{"formula": "Cu2ScY", "sg": "Fm-3m, #225", "xc": "PET-OMAD-S (machine-learned potential)", "transverse speed of sound in a polycrystal [km/s]": 2.232, "elastic Debye temperature [K]": 282.8}
{"formula": "rock-salt ScS", "sg": "Fm-3m", "case": "+2.4% uniaxial strain along [001]", "xc": "optB86b-vdW", "density of states within about 0.2 eV of the Fermi level [states/eV per atom]": 0.527, "mean Fermi velocity [10⁵ m/s]": 7.148, "Drude plasma energy (mean over directions) [eV]": 6.662, "Drude plasma energy (in the basal plane) [eV]": 6.747, "Drude plasma energy (along c) [eV]": 6.487, "resistivity times mean free path, ρλ (mean over directions) [10⁻¹⁶ Ω m²]": 8.515}
{"formula": "rock-salt PbSe", "sg": "Fm-3m, #225", "case": "(001) plane strained biaxially by +0.75%", "xc": "DFT-PBEsol", "energy relative to the unstrained cell [meV/atom]": 1.379, "mean in-plane stress, positive in tension [GPa]": 1.054}
{"formula": "AlBP2", "sg": "R3m", "case": "-1% biaxial strain in the (11-20) plane", "xc": "DFT-PBEsol", "shear modulus (Hill average) [GPa]": 72.61, "Young's modulus (Hill average) [GPa]": 179.9, "energy relative to the unstrained cell [meV/atom]": 2.854, "mean in-plane stress, positive in tension [GPa]": -2.744, "Poisson's ratio (Hill average)": 0.239}
{"formula": "perovskite CdCsF3", "xc": "DFT-PBEsol", "remark": "without LO-TO splitting", "top optical phonon [cm-1]": 374}
{"formula": "tetragonal C2Y", "sg": "I4/mmm, #139", "case": "-3% strain along the [001] axis, no transverse cell relaxation", "xc": "DFT-PBEsol", "mean distance to the nearest neighbour [Å]": 1.639, "shortest distance from C to its first shell of neighbours [Å]": 1.290, "longest distance from C to its first shell of neighbours [Å]": 1.290}
{"formula": "ZnTe", "sg": "F-43m", "case": "+1% biaxial strain in the (111) plane", "xc": "bond-order (force field)", "volume [Å³/atom]": 27.7, "experiment": "unstrained ZnTe (F-43m): volume 28.08 Å³/atom (diffraction)"}
{"formula": "Rb3Sb", "sg": "P63/mmc, #194", "case": "constrained to the K3Sb lattice", "xc": "DFT-PBEsol", "mean distance to the nearest neighbour [Å]": 3.512, "mean distance from the Rb site to its first shell of neighbours [Å]": 3.819}